Calculated properties

r²SCAN+U+rVV10 predicts that Mn7Pt2I14 [P-3] has a calculated band gap of 2.30 eV.

HSE06 hybrid DFT predicts that FeAl3O6 [R3] has a calculated band gap of 3.93 eV.

r2SCAN meta-GGA gives LiMgB3C3 [R-3c] a shear modulus of 110 GPa and a Young's modulus of 268 GPa.

r²SCAN+rVV10 predicts that iridium trifluoride [R-3c] has a volume of 11.8 Å³ per atom. In experiments on it, the volume is 12.13 Å³/atom (diffraction).

r²SCAN+rVV10 predicts that the (001) surface of CdSnBi2 [I-42d] has a surface energy of 0.50 J/m².

r²SCAN+rVV10 gives Cu4NiPt4IrTe11I4 [C2/m] a density of 8.11 g/cm³, an energy above competing phases of 89 meV/atom, a cohesive energy of 3.72 eV/atom and a states at Fermi level of 0.26 per eV per atom.

DD-r²SCANH with spin-orbit coupling gives RbIrSe2 [R-3m] a calculated band gap of 1.91 eV.

r2SCAN meta-GGA predicts that a Th2TiO6(11-2) slab [C2/c] has an ionization energy of 6.44 eV.

r2SCAN meta-GGA gives Ca3La3Os2O12 [P1] a bulk modulus of 147 GPa.

r²SCAN+D4 predicts that GaSi7Te2 [Cmc2_1] has a formation energy of -0.05 eV per atom.

HSE06 hybrid DFT gives OsPt2Sb2As2Te2 [P2_1] a calculated least direct gap of 0.57 eV and a calculated band gap with spin-orbit coupling of 0.26 eV.

r²SCAN+rVV10 predicts that LiZr2Bi3 [P-4m2] has a formation energy of -0.38 eV per atom.

r2SCAN meta-GGA gives HfCo2Si2 [P4/nmm] a formation energy of -0.64 eV per atom.

the study of a defect in HSE06 (with r²SCAN's lattice and size correction) gives the H interstitial in zinc silicate [R-3] a defect's donor level by HSE06, below the conduction-band bottom of 0.62 eV, a defect's acceptor level by HSE06, above the valence-band top of 4.21 eV, a defect's deepest level by HSE06, from the nearer band edge of 0.62 eV and a formation energy of interstitial H⁺ at the valence-band top, from H2 gas, by HSE06 of -2.10 eV.

r2SCAN meta-GGA gives Cd2AuAlS4 [I-42m] a formation energy of -0.76 eV per atom.

r2SCAN meta-GGA predicts that FeOsIrGe [F-43m] has a shear modulus of 90 GPa and a Young's modulus of 241 GPa.

r2SCAN meta-GGA predicts that Sr7Si21N32 [Pm] has an energy above competing phases of 23 meV/atom and a cohesive energy of 5.74 eV/atom.

r²SCAN+rVV10 predicts that Ta28HgTe4Se4 [P-42m] has a shear modulus of 28 GPa and a Young's modulus of 71 GPa.

r2SCAN meta-GGA gives a NbCoSi(331) slab [F-43m] (without spin polarization) (remark: may be polar) a surface energy of 2.86 J/m².

r2SCAN meta-GGA predicts that KMgP [P4/nmm] has a density of 2.09 g/cm³, an energy above competing phases of -167 meV/atom and a cohesive energy of 2.79 eV/atom.

HSE06 hybrid DFT predicts that Li3InO3 [P1] has a calculated band gap of 4.80 eV.

r²SCAN+rVV10 gives PdVTe2 [Pmna] a magnetic moment of 0.00 μB per atom.

r²SCAN+rVV10 with the RPA's correction gives Sr2IrAl [R3m] a mean energy of a set of vacancies with the RPA's correction of 1.48 eV.

r2SCAN meta-GGA gives the He interstitial in Lu3SiC [Cmcm] a change of the cell's net moment with one He atom added of -0.49 μB.